At the DFT (PBEsol) level, L12-ordered PtFe3 shows a near-Fermi-level density of states (DOS, window half-width ≈ 0.2 eV) of 1.113 states/eV per atom, a degree of spin polarisation around E_F of -42.45 % and a largest on-site spin moment of 2.610 μB. In experiments on it, the ordered moment is 2.7 μB (for Fe).